Computed values

We ran PBEsol on Pb4SeTe3 (space group P4/mmm) (+3% biaxial strain in the (110) plane) and found that its energy relative to the unstrained structure is 21.19 meV atom⁻¹ and its direction-averaged in-plane stress σip (positive for tension) is 3.214 GPa.
When Cu2AlBSe4 (space group I-4) (under uniaxial strain of +1.5% in the [001] direction) is calculated with evGW0@PBEsol, the calculated min. direct gap is 2.422 eV.
When Ir2CuZn (space group P4mm) is calculated with r2SCAN+rVV10, the cell volume per atom is 13.3 Å³/atom.
When PtZn2Si (space group P63/mmc) (on the lattice of PtZn2Al) is calculated with r2SCAN, the e-ph resistivity at 300 K (I ∥ ab) is 16.45 μΩ cm, the phonon-limited resistivity along the c axis at 300 K is 59.41 μΩ cm, the EPC constant λ is 0.437 and the electron MFP at 300 K is 10.04 nm.
When Ca4AsSbO (space group I4mm) ((100)-plane biaxial strain: -0.8%) is calculated with GW (G0W0 from PBE), the calculated Eg is 2.17 eV.
When Cs4H4SeS3 (space group Cm) is calculated with HSE06 (remark: doubtful: it includes the strain energy of another functional's geometry), the energy relative to the composition-weighted average of CsHS and CsHSe in their P21/m forms is 1.522 meV atom⁻¹.
Measurements on Ti2N (P42/mnm) find a volume of 12.37 Å³/atom (diffraction). When ε-Ti2N (space group P4_2/mnm) is calculated with PBEsol, the cell volume per atom is 12.0 Å³/atom.
We ran PBEsol on In3AlP2 (space group Ibam) and found that its cell volume per atom is 22.9 Å³/atom.
When MgZn4SeTe4 (space group R3m) (external pressure of 4 GPa) is calculated with PBEsol, the lowest ω_opt(Γ) (< 0 if imaginary) is 19.74 1/cm.
When GdVO4 (space group P4/nbm) (under uniaxial strain of -1% in the [110] direction) is calculated with r2SCAN, the largest atomic spin magnetic moment is 6.942 Bohr magnetons, the energy relative to the unstrained structure is 0.550 meV atom⁻¹ and the uniaxial stress σ (positive in tension) is -1.458 GPa.
When ScInN2 (space group R-3m) is calculated with PET-MAD-S 1.6 (machine-learned potential), the elastic stiffness constant C44 is 89.94 GPa, the Poisson's ratio (Voigt–Reuss–Hill average) is 0.253, the speed of sound (longitudinal, polycrystalline) is 7.267 km/s, the aggregate shear-wave velocity VS is 4.177 km/s and the Debye temperature derived from elastic moduli is 604.9 K.
We ran LDA on BaZn2SiGe (space group Imm2) and found that its calculated Eg is 0.00 eV.
We ran r2SCAN on Cu2Al2SeSTe2 (space group C2) and found that its average distance between Al and its 4 nearest neighbours is 2.486 Å.
When Y2O2Te (space group I4/mmm) ((110)-plane biaxial strain: +0.8%) is calculated with B3PW91, the calculated Eg is 2.14 eV.
When Ti2Nb2CN3 (space group P4mm) is calculated with PBEsol, the formation energy from the elements is -1.39 eV/atom.
We ran PET-OMAD-S (machine-learned potential) on CaMg2SbAs (space group P3m1) and found that its elastic stiffness constant C44 is 34.24 GPa, its Poisson's ratio (Voigt–Reuss–Hill average) is 0.227, its speed of sound (longitudinal, polycrystalline) is 4.757 km/s, its aggregate shear-wave velocity VS is 2.828 km/s and its Debye temperature derived from elastic moduli is 317.7 K.
When TlCdFBr2 (space group P2_1/m) ((001)-plane biaxial strain: -1%) is calculated with Hartree-Fock, the calculated min. direct gap is 10.29 eV.
We ran BEEF-vdW on SrGeBr6 (space group Fm-3m) and found that its Poisson's ratio (Voigt–Reuss–Hill average) is 0.358.
When FrBrCl (space group C2/m) is calculated with r2SCAN, the ε(0) is 8.8.
We ran Stillinger-Weber (force field) on CdZn2Se2Te (space group Cmc2_1) and found that its cell volume per atom is 26.2 Å³/atom.
When Mg5Zn2O7 (space group I4/mmm) (at 10 GPa) is calculated with rigid-ion Morse (force field), the cell volume per atom is 8.9 Å³/atom.
We ran HSE06 on Ca2Cu2PAs (space group P-6m2) (under uniaxial strain of -0.8% in the [1-100] direction) and found that its cell volume per atom is 19.3 Å³/atom.
We ran LDA on BeZnGe2Bi4 (space group I-4) (remark: doubtful: it includes the strain energy of another functional's geometry) and found that its formation energy from the elements is 0.22 eV/atom.
When Si3CO8 (space group C2) is calculated with SevenNet-0 (machine-learned potential) (remark: without LO-TO splitting), the highest-frequency Γ mode without LO–TO splitting is 1171 1/cm.
When SnGe2Si2 (space group R3m) is calculated with HSE06, the calculated Eg is 0.50 eV.
When BaAg2 (space group P6/mmm) is calculated with HSEsol, the elastic stiffness constant C13 is 22.72 GPa, the elastic stiffness constant C33 is 38.97 GPa, the elastic stiffness constant C44 is 18.42 GPa, the Poisson's ratio (Voigt–Reuss–Hill average) is 0.303, the speed of sound (longitudinal, polycrystalline) is 2.937 km/s and the aggregate shear-wave velocity VS is 1.560 km/s.
We ran PBEsol on Sn2Pb5Si (space group P3m1) and found that its electronic density of states near the Fermi level (within about 0.2 eV) is 0.296 states/eV per atom, its Voigt–Reuss–Hill shear modulus is 11.40 GPa, its Young's modulus (Voigt–Reuss–Hill average) is 30.88 GPa, its elastic stiffness constant C11 is 50.00 GPa, its elastic stiffness constant C12 is 28.20 GPa and its elastic stiffness constant C13 is 25.18 GPa.
When Ti2GeSi3 (space group C2) is calculated with r2SCAN, the cell volume per atom is 14.4 Å³/atom.
When TaRh2Cu (space group Pmmm) is calculated with OFR2, the formation energy from the elements is -0.41 eV/atom.
We ran PBEsol on ScBiS2 (space group C2/c) and found that its lattice parameter along the a axis is 16.84 Å, its b-axis length is 3.636 Å, its c-axis lattice parameter is 6.294 Å, its crystallographic density Dx is 5.525 g/cm^3, its mean nearest-neighbor separation is 2.588 Å and its cell angle beta (conventional cell) is 97.12 degrees.
We ran PBEsol on RhCu4 (space group I4/mmm) and found that its electronic density of states near the Fermi level (within about 0.2 eV) is 0.800 states/eV per atom, its Voigt–Reuss–Hill shear modulus is 61.13 GPa, its Young's modulus (Voigt–Reuss–Hill average) is 165.4 GPa, its elastic stiffness constant C11 is 259.1 GPa, its elastic stiffness constant C12 is 142.0 GPa and its elastic stiffness constant C13 is 171.8 GPa.
We ran N12 on Lu2Si2Se7 (space group C2/m) and found that its hole effective mass (harmonic mean over directions) is 0.499 m₀.